According to HSE06@PBE, the (110) surface plane of Na$_2$BrF (space group P4/mmm) (d$_{slab}$ = 14.0 Å) has a CBM depth below vacuum of 1.81 eV.
At the PBEsol level, the (111) surface of Cu (space group Fm-3m) (16.4 Å film) shows an avg. NN distance r$_{NN}$ of 2.512 angstrom, a geometric slab thickness excluding atomic radii of 14.36 angstrom and a shortest interatomic distance of 2.507 angstrom.
According to PBEsol, ordered HfSn$_{0.5}$Si$_{0.25}$Ge$_{0.25}$O$_4$ (space group P$\bar{4}$m2) has an effective mass of electrons of 0.47 m_0.
According to RPBE, CdMgTe2 (space group P-4m2) has a theoretical VBM–CBM gap of 1.46 eV.
At the r2SCAN+D3(BJ) level, a 2D form of ordered W$_{0.5}$Mo$_{0.5}$S$_{0.5}$Se$_{1.5}$ (space group Cm) (number of layers: 1) shows an avg. NN distance r$_{NN}$ of 2.468 angstrom, a vertical height h between the lowest and highest atoms of 3.375 angstrom, a unit-cell edge length a of 3.269 angstrom and a unit cell dimension b of 5.662 angstrom.
At the PBEsol level, Ge substituting for Al in delafossite CuAlO2 (space group R-3m) (1 in 7) shows a unit-cell edge length a of 2.858 angstrom, a c of 17.20 angstrom, an avg. dopant–NN distance (6 neighbors) of 1.934 angstrom and a per-atom volume change ΔV/V$_0$ of 2.137 %.
In experiments on undoped SnS2 (4-layer polytype, P63mc), the band gap is 2.22 eV (optical absorption). According to PBE+D3(BJ), N substituting for S (site 1 of 2) in 4H-SnS2 (space group P63mc) (1 in 16) has a theoretical maximum gap around the Fermi energy of 0.390 eV and a theoretical E$_{LUMO}$ − E$_{HOMO}$ of 0.232 eV.
At the PBE level, a slab cut parallel to the (110) plane of HfCd (approximately 9 Å thick, {100} in cubic notation) shows a workfunction of 3.73 eV.